Computed values

## Fe2Ni2Al (R-3m)
DFT (PBEsol) results
elastic modulus C<sub>13</sub>: 89.70 GPa
elastic modulus C<sub>33</sub>: 351.7 GPa
elastic modulus C<sub>44</sub>: 61.89 GPa
largest single-site spin moment (m<sub>max</sub>): 2.397 μ_B
VRH Poisson's ratio: 0.356
v<sub>L</sub> (polycrystal): 5.942 km/s

## AuGa<sub>2</sub>In (#123)
PET-OMat-S (machine-learned potential) results
B<sub>0</sub>: 44 GPa

## Al<sub>2</sub>GaInP<sub>2</sub>Sb<sub>2</sub> (#6)
HSE06 hybrid DFT results
V/N: 25.8 Å³/atom

## BeLi<sub>2</sub>SnTe<sub>4</sub> (#82)
PBEsol+SOC results
effective mass of electrons: 0.48 m_e

## AuCuGa2Se4 (I-42m)
PET-MAD-S 1.6+D3(BJ) (machine-learned potential) results
highest Γ-point phonon frequency of the simulation cell: 252.4 cm⁻¹

## CoGe<sub>3</sub>Ni<sub>2</sub> (#123)
HSE06 hybrid DFT results
magnetic moment per atom: 0.19 Bohr magnetons per atom

## Br<sub>4</sub>CdI<sub>2</sub>InTl (#5)
DFT (PBEsol) results
V/N: 35.7 Å³/atom

## LaGa4 (I4/mmm)
DFT (PBEsol) results
room-temperature resistivity: 23.6 uOhm cm

## Hf<sub>5</sub>In (#123)
r2SCAN meta-GGA results
ρ<sub>calc</sub>: 12.60 g/cm³
mean nearest-neighbour (NN) spacing: 3.055 angstrom
unit cell dimension a: 3.679 angstrom
length of lattice vector c: 9.805 angstrom
mean bond length between the Hf site and its 14 nearest neighbours: 3.269 angstrom

## AgBa<sub>2</sub>Cd<sub>2</sub>CuS<sub>5</sub> (#8)
HSE06 hybrid DFT results
formation energy: -1.19 eV atom⁻¹

## Al<sub>3</sub>GaN<sub>4</sub> (#166)
MN15 results
computed bandgap energy: 6.78 eV
experiment: Al0.75Ga0.25N (alloy, wurtzite, P63mc): band gap 5.25 eV (film, 300 K, deep-UV photoluminescence)

## PbS<sub>2</sub>Se<sub>2</sub>Sn<sub>2</sub>Zn (#10)
DFT-LDA results
highest Γ-point phonon frequency of the simulation cell: 251.1 cm⁻¹

## CdHgSe2 (R3m)
PET-OMAD-S (machine-learned potential) results
V/N: 28.5 Å³/atom

## Hg3ZnSe4 (R3m)
r2SCAN meta-GGA results
unit cell dimension a: 4.270 angstrom
length of lattice vector c: 42.21 angstrom
ρ<sub>calc</sub>: 7.349 g/cm³
mean nearest-neighbour (NN) spacing: 2.588 angstrom

## MgNi<sub>3</sub>S<sub>4</sub> (#215)
HSE06 hybrid DFT results
electronic density of states near the Fermi level (within about 0.2 eV): 0.536 states/eV per atom

## orthorhombic AgCNS, -3% biaxial strain parallel to (001), zero out-of-plane strain
r2SCAN meta-GGA results
direction-averaged optical dielectric constant: 3.904
direction-averaged n(0): 1.976

## Ag<sub>3</sub>CdPt<sub>6</sub> (#6), under biaxial strain of +0.75% in the (010) plane
r2SCAN meta-GGA results
longest Cd–neighbour distance in the first coordination sphere: 2.901 angstrom
perpendicular strain ε<sub>⊥</sub> along the (010) normal: -0.628 %

## Ba<sub>2</sub>LaO<sub>6</sub>Ru (#2), under biaxial strain of +1% in the (100) plane
DFT (PBEsol) results
remark: not the ground state
minimum optical phonon frequency ω<sub>min</sub> at the Γ point (imaginary modes negative): 54.13 cm⁻¹

## CoN (F-43m)
MACE-MPA-0 (machine-learned potential) results
remark: without LO-TO splitting
highest phonon wavenumber at q = 0 (without LO–TO splitting): 266 cm⁻¹

## zinc blende aluminum monophosphide (#216), applied [110]–[001] shear of +3%
r2SCAN meta-GGA results
E<sub>strained</sub> − E<sub>unstrained</sub>: 3.858 meV per atom
τ<sub>shear</sub>: 2.006 GPa

## AlGa<sub>5</sub>P<sub>6</sub> (#157)
r2SCAN meta-GGA results
formation energy: -0.55 eV atom⁻¹

## CuNb<sub>4</sub>Sn (#97), lattice fixed to that of Nb<sub>4</sub>CuGa
r2SCAN meta-GGA results
remark: without LO-TO splitting
highest phonon wavenumber at q = 0 (without LO–TO splitting): 331 cm⁻¹

## black orthorhombic caesium lead triiodide, under biaxial strain of +1% in the (001) plane
HSE06 hybrid DFT results
computed bandgap energy: 3.22 eV

## RuW<sub>3</sub> (#221)
HSE06 hybrid DFT results
electronic density of states near the Fermi level (within about 0.2 eV): 0.833 states/eV per atom
⟨v<sub>F</sub>⟩: 6.306 10⁵ m/s

## MnP<sub>2</sub>V<sub>3</sub> (#107)
PET-OMat-S (machine-learned potential) results
minimum optical phonon frequency ω<sub>min</sub> at the Γ point (imaginary modes negative): 133.4 cm⁻¹

## full-Heusler Ru<sub>2</sub>SiV
r2SCAN meta-GGA results
remark: not the ground state
magnetic moment per atom: 0.25 Bohr magnetons per atom

## Mg2AsCl (P4/mmm)
r2SCAN meta-GGA results
remark: doubtful: the gap is so narrow that the bands may be crossed or inverted
computed lowest direct bandgap: 0.474 eV

## Al<sub>2</sub>GaInPSb<sub>3</sub> (#38)
r2SCAN meta-GGA results
formation energy: -0.23 eV atom⁻¹

## Co<sub>2</sub>HfSc<sub>3</sub> (#42)
optB88-vdW results
remark: doubtful: it includes the strain energy of another functional's geometry
ΔH<sub>mix</sub> relative to Sc<sub>2</sub>Co (I4/mcm) and Hf<sub>2</sub>Co (I4/mcm): 16.65 meV per atom

## CoB (I41/amd)
PBEsol+DMFT results
computed bandgap energy: 0.00 eV
experiment: CoB (Pnma): band gap 0 eV (a metal, no gap)

## InPS<sub>2</sub>Se<sub>2</sub> (#1)
PBEsol+D3 results
computed lowest direct bandgap: 2.075 eV

## Co<sub>2</sub>MgMn (#123), under biaxial strain of -0.75% in the (001) plane
TM results
magnetic moment per atom: 0.86 Bohr magnetons per atom